* FePS3 (C2/m): DFT-LDA Fe spin magnetic moment m_s 0.00 μB; vs experimental value: ordered moment = 4.52 μB (monoclinic layered, single crystal, for Fe, 2 K, single-crystal neutron diffraction)
* yttrium disilicide (YSi₂) (No. 191): GGA-PBEsol enthalpy of formation -0.62 eV atom⁻¹